Task: estimate the rev-vdW-DF2 result for TiWTe4 (P-6m2) (on the lattice of NbWTe4).
Answer: nearest-neighbor distance averaged over all atoms 2.761 Å and average of the 6 shortest interatomic distances from the Ti site 2.767 Å

Task: estimate the PBE result for HfB (Fm-3m) (on the lattice of HfC).
Answer: nearest-neighbor distance averaged over all atoms 2.329 Å and average of the 6 shortest interatomic distances from the B site 2.329 Å

Task: estimate the LDA result for La<sub>2</sub>NiSiO<sub>6</sub> (P4/mmm, no. 123).
Answer: near-Fermi-level density of states (DOS, window half-width ≈ 0.2 eV) 0.162 states/eV per atom and spin polarization near E<sub>F</sub> -57.01 %

Task: estimate the PET-MAD-S 1.6 (machine-learned potential) result for Au2ZnSiS4 (I-42m) (remark: without LO-TO splitting).
Answer: highest phonon wavenumber at q = 0 (without LO–TO splitting) 483 cm-1

Task: estimate the HSE06@PBE result for KP2BiSe6 (P21).
Answer: computed band gap 2.6 eV

Task: estimate the HSE06@PBE result for aluminum indium gallium sulfide (Al<sub>2</sub>InGaS<sub>6</sub>) (R3, no. 146) (at p = 6 GPa).
Answer: computed minimum vertical band gap 2.830 eV

Q: What does HSE06 give for Tl<sub>2</sub>ClI (Amm2, no. 38) (uniaxial ε_[100] = -4.5%, ε<sub>⊥</sub> = 0)?
A: The computed minimum vertical band gap is 2.413 eV.

Q: What does PBEsol give for Cr1 O8 Ru2 Ti1 (P2/m, no. 10) (remark: doubtful)?
A: The average of the 6 shortest interatomic distances from the Cr site is 1.881 Å.

Q: What does LDA give for ScGe<sub>2</sub>InTe<sub>5</sub> (P3m1, no. 156)?
A: The V/N is 27 Å3/atom.

Q: What does LDA give for PbCaZrHfO6 (F-43m)?
A: The computed minimum vertical band gap is 3.019 eV.

Q: What does PBE give for BaSc<sub>2</sub>Si<sub>2</sub>O<sub>8</sub> (P-3, no. 147)?
A: The computed band gap is 4.6 eV.

Task: estimate the Stillinger-Weber (force field) result for cadmium mercury zinc telluride (CdHg<sub>2</sub>Zn<sub>2</sub>Te<sub>5</sub>) (Imm2, no. 44).
Answer: bulk modulus K 47 GPa

Task: estimate the PBE result for Mo<sub>2</sub>P<sub>3</sub>F<sub>3</sub> (Cmmm, no. 65).
Answer: near-Fermi-level density of states (DOS, window half-width ≈ 0.2 eV) 0.404 states/eV per atom, Hill-averaged shear modulus G<sub>H</sub> 40.30 GPa, Young's modulus (Voigt–Reuss–Hill average) 105.9 GPa, Poisson's ratio ν<sub>H</sub> in the Hill approximation 0.314, aggregate compressional wave velocity V<sub>P</sub> 6.576 km/s and transverse elastic wave velocity in the polycrystal 3.425 km/s

Q: What does PBEsol give for yttrium platinum aluminum phosphide (YPt<sub>2</sub>AlP) (P4/nmm, no. 129)?
A: The near-Fermi-level density of states (DOS, window half-width ≈ 0.2 eV) is 0.665 states/eV per atom.

Task: estimate the PBEsol result for a sheet of Ga2SeS (+2% biaxial strain in its plane).
Answer: strain energy 6.427 meV/atom and avg. in-plane σ<sub>2D</sub> (tension > 0) 1.842 N/m

Task: estimate the revPBE+D3(BJ) result for rock-salt RbI (Fm-3m, no. 225).
Answer: computed minimum vertical band gap 4.104 eV
In experiments on RbI (Fm-3m), the band gap is 6.1 eV (rocksalt).

Task: estimate the TPSS result for SnBiSbS<sub>4</sub> (I-4m2, no. 119) (at p = 1 GPa).
Answer: computed band gap 0.0 eV

Q: What does PET-OMAD-S (machine-learned potential) give for zirconium indium sulfide (Zr<sub>2</sub>InS<sub>3</sub>) (P-3m1, no. 164) (biaxially strained by +1.6% in the (10-10) plane, cell otherwise fixed)?
A: The strain energy is 3.337 meV/atom and the half-trace of the in-plane stress tensor (compression negative) is 1.508 GPa.

Q: What does PET-OMat-S+D3(BJ) (machine-learned potential) give for AlBNAs (P-6m2, no. 187) (-2% [11-20] uniaxial strain)?
A: The strain energy is 6.351 meV/atom and the axial stress under uniaxial loading (tensile positive) is -6.909 GPa.

Q: What does PBEsol give for high-pressure clinoenstatite (MgSiO<sub>3</sub>) (C2/c, no. 15)?
A: The V/N is 10 Å3/atom.
In experiments on MgSiO3 (Pbca), the volume is 10.41 Å³/atom (diffraction).

Task: estimate the PBEsol result for RbAu<sub>4</sub>In<sub>6</sub> intermetallic (P-6m2, no. 187).
Answer: V/N 23 Å3/atom
As measured, RbAu4In6 (P-6m2) has a volume of 23.05 Å³/atom (293 K, diffraction).

Q: What does PBEsol give for GeSi<sub>3</sub> (P-4m2, no. 115)?
A: The bulk modulus K is 83 GPa.

Q: What does GFN1-xTB (tight binding) give for niobium tungsten molybdenum selenide (NbWMo<sub>2</sub>Se<sub>8</sub>) (Imm2, no. 44) (-1.5% (010) biaxial strain)?
A: The near-Fermi-level density of states (DOS, window half-width ≈ 0.4 eV) is 0.329 states/eV per atom.

Q: What does PBEsol give for Ta2W2CN (P2/m) (-1.5% uniaxial strain along [100])?
A: The V/N is 13 Å3/atom.